Calculated properties

r2SCAN+U gives O3-lithium cobalt oxide (10-14) (no spin) a surface energy σ of 1.43 J/m2.

DFT (r2SCAN) predicts that Cu₇Ni in Fm-3m has a mean atomic volume of 11.3 Å³ per atom.

r2SCAN+rVV10 gives Cs₂P₇Tl in Cm a ΔH_f of -0.35 eV/atom.

r2SCAN+U predicts that LiNiSbO4 in Pmc21 has a magnetic moment of 0.00 Bohr magnetons per atom.

hybrid DFT (HSE06) predicts that Ga₃InN₄ in P6₃mc has a calculated minimum direct band gap of 2.35 eV, a D_calc of 6.41 g/cm3 and an energy above the convex hull of competing phases of 47 meV atom⁻¹. Experiment gives Ga3InN4 (alloy, P63mc) a band gap of 2.55 eV (film, 105 nm, 295 K, optical transmission).

DFT-PBEsol gives MgN₄Zr₃ (100) in Pm-3m a surface energy σ of 1.51 J/m2.

r2SCAN+rVV10 gives F₄K₂MoO₂ in Cm a mean atomic volume of 14.5 Å³ per atom.

r2SCANh gives Ga2Al5P5S3 in Pmc21 an ε_s of 8.7.

DFT (r2SCAN) gives B₄Mg₃O in P3m1 a D_calc of 2.71 g/cm3, an energy above the convex hull of competing phases of 93 meV atom⁻¹, a cohesive energy (E_coh) of 4.88 eV/atom and a total DOS at the Fermi energy of 0.21 per eV per atom.

DFT (r2SCAN) predicts that ZnGa2ON2 in P3m1 has a magnetic moment of 0.00 Bohr magnetons per atom.

DFT (r2SCAN) predicts that AsBe in I-4m2 has a ΔH_f of 0.00 eV/atom.

DFT (r2SCAN) predicts that Sb₆Sn₅ in Cmmm has a shear modulus μ of 28 GPa and an elastic modulus of 71 GPa.

DFT-PBEsol predicts that the (110) surface of VRu3 in Pm-3m has a surface energy σ of 2.96 J/m2.

r2SCAN, for the best-conducting or the mean polarisation predicts that Ba₈O₂₄Pb₂Sb₃Sn₃ in Pm-3m (wavelength: 555, thickness: 200) has a lowest plasmon energy (best-conducting or mean polarization) of 0.46 eV and a photon energy for an interband contribution of 1 to the imaginary permittivity (light polarized along the best-conducting direction or polarization-averaged) of 0.76 eV.

hybrid DFT (HSE06) predicts that GeSi in R-3m has a calculated minimum direct band gap of 1.57 eV.

r2SCANh gives wurtsalt N₂ZnZr in P3m1 an ε_s of 34.5.